Computed values

Zn4CdS5 (space group I-4m2) by TASK -> calculated minimum direct energy gap 3.406 eV [experiment: Zn4CdS5 (alloy, F-43m): band gap = 3.25 eV (film, 190 nm, optical absorption)]
KNaAu2Te2 (space group Amm2) by DFT-HSE06 -> calculated minimum direct energy gap 2.672 eV, hole eff. mass (directional harmonic avg.) 0.653 m0
MgAg2TiSe4 (space group I-4), strained +2.25% in shear between [110] and [001] by TPSSh -> calculated minimum direct energy gap 2.148 eV
CuCN (space group P6mm) by HSE06+D3 -> calculated minimum direct energy gap 3.454 eV
Sr2CdPbS4 (space group P2/m) by mBEEF -> calculated minimum direct energy gap 2.843 eV
GeGaAsSe (space group P3m1), on the lattice of GeGaAsS by LDA+SOC -> calculated minimum direct energy gap 0.509 eV
HfSSe (space group P3m1), (0001)-plane biaxial strain: -0.8% by HSE06+D3(BJ) -> calculated minimum direct energy gap 1.721 eV, strain-induced change in total energy 1.649 meV atom⁻¹, average in-plane stress (tensile positive) -1.411 GPa
KRbTl2O2 (space group Cm) by WC -> calculated minimum direct energy gap 1.643 eV
Cd2SSe (space group Pmc21) by B1WC -> calculated minimum direct energy gap 1.760 eV
SnSi2Ge3 (space group P3m1), -1.5% equibiaxial strain in (0001), other strain components zero by DFT-HSE06 (remark: doubtful) -> calculated minimum direct energy gap 0.399 eV
BiAlO3 (space group Cm), keeping the BiGaO3 lattice by DFT (LDA) -> calculated minimum direct energy gap 2.964 eV
Ge2Sn4Se5Te (space group P3m1) by optB88-vdW -> calculated minimum direct energy gap 0.317 eV
GaAlAsSb (space group P3m1) by DFT-r2SCAN -> calculated minimum direct energy gap 0.694 eV
Ga3AlP4 (space group Cm) by DFT-r2SCAN -> calculated minimum direct energy gap 1.210 eV
BAs (space group R-3m), keeping the BP lattice by DFT-HSE06 -> calculated minimum direct energy gap 3.273 eV [experiment: unstrained BAs (F-43m): smallest direct gap = 4.12 eV (298 K, ellipsometry)]
α-quartz SiO2 (space group P3221), strained +6.75% in shear between [1-100] and [0001] by RS-DDH -> calculated minimum direct energy gap 10.28 eV [experiment: unstrained SiO2 (P42/mnm): optical gap = 8.75 eV (single crystal, 290 K, optical absorption threshold)]